Simulation summary

## CuPt-ordered In$_2$SbAs (R3m)
GGA-PBEsol results
mean atomic volume: 31.4 A^3/atom

## rock-salt HfN
GGA-PBE results
mean atomic volume: 11.7 A^3/atom
experiment: volume = 11.53 Å³/atom (diffraction)

## rock-salt GeC (Fm-3m)
DFT-LDA results
mean atomic volume: 10.0 A^3/atom

## TiLaNO$_2$ (Pmma)
GGA-PBE results
mean atomic volume: 12.5 A^3/atom

## Heusler SnFeRu$_2$
r²SCAN results
mean atomic volume: 14.8 A^3/atom
experiment: volume = 14.91 Å³/atom (diffraction)

## ZnCoOTe (R3m)
GGA-PBE results
mean atomic volume: 16.9 A^3/atom

## Ga$_2$CS (R3m)
GGA-PBEsol results
remark: doubtful
mean atomic volume: 15.9 A^3/atom

## BAl$_7$N$_8$ (Cm)
PET-OMAD-S (machine-learned potential) results
mean atomic volume: 9.9 A^3/atom